DFT-PBEsol gives Sc6WO12 in R-3 (at 4.5 GPa) a V/N of 11.0 Å^3/atom. In the lab, Sc6WO12 (R-3) at ambient pressure shows a volume of 11.66 Å³/atom (diffraction).

DFT-r2SCAN predicts that Sn3Au6In2Sr4Ge5 in Fmm2 has a cell parameter a of 8.905 Å, a b of 9.038 Å, a lattice parameter c of 23.32 Å, a crystal density of 8.781 g/cm^3 and an avg. NN distance rNN of 2.804 Å.

B3LYP gives Ag2SiO3 in P212121 (-0.75% biaxial strain in the (001) plane) a calculated minimum direct energy gap of 2.414 eV.

MACE-MPA-0 (machine-learned potential) predicts that MgCdZn2O4 (magnesium cadmium zinc oxide) in R3m has a ΔHf of -1.72 eV atom⁻¹.

WC predicts that Ca2AlNbO6 (calcium aluminum niobium oxide) in Fm-3m has a calculated minimum direct energy gap of 3.082 eV.

BLYP predicts that FeLaCN in P4/nmm (at 5 gigapascals) has a calculated energy band gap of 0.00 eV.

PET-OMAD-S (machine-learned potential) gives chalcopyrite CdSiAs2 in I-42d ([001] axis strained uniaxially by -1%) a V/N of 23.7 Å^3/atom.

DFT (LDA) gives Ni3AgCu2Al2 in Pmmm a V/N of 11.7 Å^3/atom.

evGW0@r2SCAN predicts that C10H6B2F4N4 in C2/m (at 4 gigapascals) has a calculated energy band gap of 6.48 eV.

DFT-r2SCAN predicts that wurtzite MgSe in P63mc has a mh* (harmonic average over directions) of 0.641 m₀.

MACE-MPA-0 (machine-learned potential) predicts that intermetallic TaRh3 in I4/mmm has a V/N of 14.9 Å^3/atom. In experiments on TaRh3 (Pm-3m), the volume is 14.38 Å³/atom (diffraction).

SevenNet-0 (machine-learned potential) gives intermetallic Hf3Ru4Zn in R-3m a V/N of 16.3 Å^3/atom.

DFT (LDA) gives R-Nb2O5 (+1.5% biaxial strain in (100), no Poisson relaxation) a calculated minimum direct energy gap of 2.852 eV. Experimentally, unstrained Nb2O5 (orthorhombic T-phase, Pbam) has a band gap of 3.42 eV (powder, UV-vis spectroscopy).

DFT-HSE06 predicts that intermetallic Ni2AuAgIn2 in Amm2 has a calculated energy band gap of 0.00 eV.

DFT-r2SCAN gives La4Ni3O8 (lanthanum nickel oxide) in I4/mmm (at 4 gigapascals) a volumetric change of -2.504 %.

DFT-PBEsol gives Ta3Nb2CrC6 (tantalum niobium chromium carbide) in P3m1 ([1-100] axis strained uniaxially by -4.5%) a calculated energy band gap of 0.00 eV.

MACE-MPA-0 (machine-learned potential) predicts that Nb4Ta3Mo2 in P-3m1 (on the lattice of Nb4W3Mo2) has a bulk modulus of 264 GPa.

PET-MAD-S 1.6 (machine-learned potential) predicts that V2SiN2S2 in P-6m2 has a V/N of 11.5 Å^3/atom.

r2SCAN+rVV10 predicts that AlB3N3As in Pm has a cell parameter a of 5.015 Å, a b of 2.690 Å, a lattice parameter c of 6.075 Å, a crystal density of 3.670 g/cm^3, an avg. NN distance rNN of 1.612 Å and an angle between the a and c axes of the conventional cell of 103.2 deg.

DFT-PBEsol gives intermetallic CuCo2Sn2 in Pmma (+0.8% (100) biaxial strain) a magnetic moment of 0.11 μB/atom.

DFT-PBEsol gives intermetallic CrFe5Al4 in P4/mmm a V/N of 11.3 Å^3/atom.

SOGGA predicts that intermetallic Fe2Pd2Ni3 in C2/m (+1.6% biaxial strain in (001), no Poisson relaxation) has a magnetic moment of 1.19 μB/atom.

DFT (LDA) predicts that scheelite-type WCaO4 (+2.25% shear, axes [110] and [001]) has a calculated minimum direct energy gap of 4.002 eV.

BEEF-vdW gives M'-TaYO4 in P2/c a V/N of 12.7 Å^3/atom. Measurements on it find a volume of 12.25 Å³/atom (diffraction).